Calculated properties

Experimentally, Mn3Sn (P63/mmc) has a volume of 15.77 Å³/atom (diffraction). Within r2SCAN+D4, hexagonal Mn3Sn (P6_3/mmc) is found to have a mean atomic volume of 16.4 Å³/atom.
Within GGA-PBEsol, MgZn2-type HfMn2 is found to have a total magnetic moment per atom of 0.01 μB/atom.
In the lab, KH (Fm-3m) shows a = 5.708 Å (fcc). Within GGA-PBE, rocksalt potassium hydride is found to have a lattice parameter a of 5.694 Å.
Within BLYP, cubic Li2Pt3B (P4_332) is found to have a ΔHf of -0.68 eV/atom.
As measured, CoF2 (P42/mnm) has a bulk modulus of 108.7 GPa. Within r2SCAN meta-GGA, CoF2 (P42/mnm) is found to have a bulk modulus B of 119 GPa.
Ba3MgTa2O9 (P-3m1) (on the r2SCAN structure) was studied in mBJ, where its calculated E_gap equals 4.58 eV.
KOs2O6 (Fd-3m) was studied in PBE0, where its total magnetic moment per atom equals 0.01 μB/atom.
Experimentally, KCN (Fm-3m) has a formation enthalpy of -28.1 kcal/mol (298 K). Within GGA-PBE, KCN (Pmmn) is found to have a ΔHf of -0.28 eV/atom.
In experiments on ZrSi2 (Cmcm), the volume is 16.79 Å³/atom (diffraction). C49 zirconium disilicide was studied in PET-OMATPES (a learned potential that was trained on r2SCAN), at its own relaxed structure and not DFT's, where its mean atomic volume equals 16.8 Å³/atom.
In the lab, InP (F-43m) shows a band gap of 1.35 eV (300 K). zinc-blende InP (F-43m) was studied in optB86b-vdW, where its calculated E_gap equals 0.47 eV.
orthorhombic KGaSnSe4 (I222) was studied in HSE06+D3, where its ΔHf equals -0.81 eV/atom.
Within optB86b-vdW, beta-magnesium molybdate is found to have a lattice parameter a of 10.325 Å, a b lattice parameter of 9.318 Å, a unit cell dimension c of 7.067 Å and a lattice angle β of 107.01 degrees.
Within r2SCAN0, C15 ZrCr2 is found to have a spin magnetic moment μS on the chromium atom of 3.69 μB.
chromium germanium carbide MAX phase (P6_3/mmc) was studied in PBE+D3, where its ΔHf equals -0.13 eV/atom.
Measurements on K3B6O10Br (R3m) find a = 10.115, c = 8.859 Å (single crystal). rhombohedral K3B6O10Br (R3m) was studied in r2SCAN meta-GGA, where its lattice parameter a equals 10.114 Å and its unit cell dimension c equals 8.859 Å.
Within QSGW with the vertex, monoclinic Na2CdSnS4 (C2) (at the r2SCAN+rVV10 geometry) is found to have a calculated direct gap Eg^dir of 3.78 eV.
Experiment gives Tb4GaSbS9 (Aea2) a = 13.53, b = 13.85, c = 14.05 Å (293 K, diffraction, on the paper's own axes). Within B3LYP, orthorhombic Tb4GaSbS9 (Aea2) is found to have a lattice parameter a of 13.701 Å, a b lattice parameter of 14.212 Å and a unit cell dimension c of 14.473 Å.
Within DFT-LDA, hexagonal SrIn2As2 (P6_3/mmc) is found to have an elastic stiffness c33 of 94.2 GPa, an elastic stiffness c44 of 31.1 GPa and an elastic stiffness c66 of 34.4 GPa.
As measured, NaYbS2 (R-3m) has a saturation moment per atom of 0.4 μB (in a saturating field, in the basal plane, high-field magnetization). Within HSE06 hybrid DFT, rhombohedral NaYbS2 (R-3m) (remark: in its own antiferromagnetic order) is found to have a total magnetic moment per atom of 0.00 μB/atom.
Measurements on NaCeP2Se6 (P21/c) find a volume of 25.52 Å³/atom (293 K, diffraction). Within HSE06+D3, NaCeP2Se6 (P21/c) is found to have a mean atomic volume of 24.1 Å³/atom.
When Ti2CS (P63/mmc) is measured, the volume is 12.49 Å³/atom (diffraction). hexagonal Ti2CS (P6_3/mmc) was studied in vdW-DF2, where its mean atomic volume equals 13.4 Å³/atom.
As measured, Ni2B (I4/mcm) has a volume of 8.82 Å³/atom (diffraction). tetragonal Ni2B (dinickel boride) (I4/mcm) was studied in r2SCAN+D4, where its mean atomic volume equals 8.4 Å³/atom.
Within GGA-PBE, Pd2TiIn (Fm-3m) is found to have a ΔHf of -0.57 eV/atom.
Measurements on Y3Al5O12 (Ia-3d) find a = 12.002 Å (garnet). Within GGA-PBEsol, YAG (Y3Al5O12) (Ia-3d) is found to have a lattice parameter a of 11.992 Å.
Within r2SCAN+rVV10, Cs2HgSn3S8 (P212121) is found to have a ΔHf of -0.75 eV/atom.
In the lab, Mg2Pb (Fm-3m) shows a Debye temperature of 244 K. Within rVV10, antifluorite dimagnesium plumbide is found to have a longitudinal acoustic velocity (vL) of 3.44 km/s, a S-wave velocity VS of 1.98 km/s and a Debye temperature θD of 215 K.
When Ni4B3 (Pnma) is measured, a = 11.954, b = 2.982, c = 6.568 Å (diffraction, on the paper's own axes). o-Ni4B3 was studied in revPBE+D3, where its lattice parameter a equals 11.787 Å, its b lattice parameter equals 2.958 Å and its unit cell dimension c equals 6.484 Å.
orthorhombic Ba2SmInSe5 (Cmc2_1) was studied in MS2, where its ΔHf equals -1.74 eV/atom.
monoclinic Bi7O5F11 (C2) was studied in PBE0 (remark: it relaxed far from the starting structure), where its ΔHf equals -2.05 eV/atom.
Within optB88-vdW, alpha-dysprosium sesquisulfide is found to have a ΔHf of -2.26 eV/atom.
Within HSE06+D3, triclinic Na2Be4(B2O5)(BO3)2 (P1) is found to have a ΔHf of -2.62 eV/atom.
Cs2SnP2Se6 (P21/c) was studied in HSE06+D3, where its ΔHf equals -0.70 eV/atom.